RbKSe (P4/nmm) by AM05 -> volume per atom 37.6 Å^3/atom
C2V3 (R-3c) by MACE-MPA-0 (machine-learned potential) -> volume per atom 10.2 Å^3/atom
F3O4PSn3 (R3) by GGA-PBEsol (remark: doubtful) -> volume per atom 17.1 Å^3/atom; vs expt.: volume = 17.34 Å³/atom (diffraction)
Al2As2In3P3 (R3m), at 1.5 GPa by PET-MAD-S 1.6 (machine-learned potential) -> volume per atom 24.1 Å^3/atom
AlIrTaTi (F-43m) by MACE-MPA-0 (machine-learned potential) (remark: not the ground state) -> volume per atom 15.5 Å^3/atom
Al2NP (R3m), -2.4% biaxial strain in the (0001) plane by SCAN+rVV10 -> volume per atom 14.3 Å^3/atom
Cu2In2Se5Zn (Cm) by SevenNet-0 (machine-learned potential) -> volume per atom 25.1 Å^3/atom
InN4Sc2Y (P4mm) by r²SCAN -> volume per atom 12.7 Å^3/atom